When GeSe (Pnma) is measured, the bulk modulus is 37.9 GPa. When rhombohedral GeSe is calculated with DFT (PBEsol), the bulk elastic modulus is 51 GPa. When Ca2O6TiZr [P4/mmm] (keeping the Sr2ZrTiO6 lattice) is calculated with rigid-ion Morse (force field), the bulk elastic modulus is 148 GPa. We ran SevenNet-l3i5 (machine-learned potential) on AlGaY [Cmcm] and found that its bulk elastic modulus is 70 GPa. When CdMgTe2 [I-42d] is calculated with SevenNet-l3i5+D3(BJ) (machine-learned potential), the bulk elastic modulus is 39 GPa. When HgTe (F-43m) is measured, the bulk modulus is 42.3 GPa (zincblende). When cubic HgTe [F-43m] is calculated with DFT (PBEsol), the bulk elastic modulus is 43 GPa. When GeSi [Cm] is calculated with DFT (PBE), the bulk elastic modulus is 74 GPa. We ran PET-OMat-S (machine-learned potential) on Cd6S3SeTe2 [P3m1] and found that its bulk elastic modulus is 44 GPa. We ran SevenNet-0 (machine-learned potential) on TaOTe [Cmmm] (remark: doubtful: it relaxed to a cell whose proportions differ from the given one's by over 8%) and found that its bulk elastic modulus is 133 GPa. When AsNb (tetragonal, I41md) is measured, the bulk modulus is 180 GPa (high-pressure XRD). We ran PET-OMAD-S (machine-learned potential) on AsNb [P-6m2] and found that its bulk elastic modulus is 152 GPa. We ran MACE-MPA-0 (machine-learned potential) on Y2ZrSiO7 [Cm] and found that its bulk elastic modulus is 101 GPa. We ran MACE-MPA-0+D3(BJ) (machine-learned potential) on CaMg2Sb2 [P-3m1] (keeping the CaMg2Bi2 lattice) and found that its bulk elastic modulus is 35 GPa. We ran MACE-MPA-0 (machine-learned potential) on GaGdO3 [R3c] and found that its bulk elastic modulus is 121 GPa. When InAl2P2Sb [P3m1] is calculated with r2SCAN+D3(BJ)-ATM, the bulk elastic modulus is 71 GPa. We ran DFT (PBEsol) on In2AlAs3 [I-4m2] and found that its bulk elastic modulus is 61 GPa. Experiment gives Si (R-3) a bulk modulus of 108 GPa (Si-XII (r8), pressure derivative fixed at 5, compression). We ran DFT (PBE) on R8 Si [R-3] and found that its bulk elastic modulus is 80 GPa. When cubic MoC [Fm-3m] is calculated with AM05, the bulk elastic modulus is 365 GPa.